Simulation summary

In2AlGaN3As (Cm); r²SCAN; volume: 15.5 Å³/atom
antiperovskite AlGd₃C, (001)-plane biaxial strain: +0.5%; r²SCAN; density of states within about 0.2 eV of the Fermi level: 0.405 states/eV per atom; spin polarisation near the Fermi level: -19.58 %; largest spin moment on one atom: 6.829 μB
Al₂AsBi (P3m1), at the lattice parameters of Al₂AsSb; LDA; bulk modulus: 67 GPa
Mg2Zn5O7 (R3m); rigid-ion Morse (force field); elastic constant C44: 30.78 GPa; Poisson's ratio (Hill average): 0.385; longitudinal speed of sound in a polycrystal: 6.212 km/s; transverse speed of sound in a polycrystal: 2.689 km/s; elastic Debye temperature: 397.5 K
PtHfSe₄, two-dimensional crystal; GGA-PBEsol; computed band gap: 0.93 eV
Hf₃SrBa₂O₉ (P4/mmm); SevenNet-0 (machine-learned potential); volume: 14.6 Å³/atom
KFeSe2 (C2/c), -0.75% biaxial strain in the (001) plane; SevenNet-0 (machine-learned potential); energy relative to the unstrained cell: 0.248 meV/atom; mean in-plane stress, positive in tension: -0.186 GPa
ordered CoNi₃Si₁.₅Ge₀.₅ (P3m1); PET-OMat-S (machine-learned potential) (remark: without LO-TO splitting); highest zone-center phonon frequency: 384 cm-1
SnMgN₂ (P3m1), (0001)-plane biaxial strain: -1%; GGA-PBE; strain normal to the (0001) plane: 0.637 %
NbTi₂ZrN₄ (P2/m); rev-vdW-DF2; formation energy: -1.77 eV/atom
Al₂InPAs₂ (Cm); GW (G0W0 from PBE); computed band gap: 1.87 eV
rocksalt SnS (Fm3̄m); LDA; volume: 23.1 Å³/atom; vs experiment: volume 24.39 Å³/atom (diffraction)
PbMgGe₂N₄ (Cm); revTPSS; mean electron effective mass: 0.56 m_e
V₂ErGdO₈ (I4̄m2); r²SCAN; largest spin moment on one atom: 6.881 μB
La2PtAgGe2 (P-6m2); GGA-PBE; volume: 23.6 Å³/atom
CsCl-type CsBr; PBEsol+D3(BJ); hole mass (harmonic mean over directions): 0.927 m_e
SnGeSi₅C₅ (Cm), (001)-plane biaxial strain: -1%; PET-MAD-S 1.6 (machine-learned potential); volume: 17.0 Å³/atom
wurtzite ZnS, (0001)-plane biaxial strain: -1.2%; GGA-PBE; static dielectric constant: 9.0; vs experiment: unstrained ZnS (cubic, F-43m): static permittivity 8.32
Al₂AgCo (P4/mmm), [001] axis strained uniaxially by +2%; GGA-PBEsol (remark: without LO-TO splitting); highest zone-center phonon frequency: 346 cm-1
AlRuCo (F4̄3m); SevenNet-l3i5 (machine-learned potential); formation energy: 0.04 eV/atom
Cr2CN (P-6m2); revPBE; density of states within about 0.2 eV of the Fermi level: 0.460 states/eV per atom
ReMoW₂Se₈ (P3m1), at 2 GPa; PBE+D3(BJ); net magnetic moment: 0.00 μB/atom
MoK₃I₆ (Fm3̄m); LAK; hole mass (harmonic mean over directions): 2.213 m_e; largest spin moment on one atom: 2.536 μB
LuGa2AlO6 (R3); GGA-PBEsol; hole mass (harmonic mean over directions): 2.286 m_e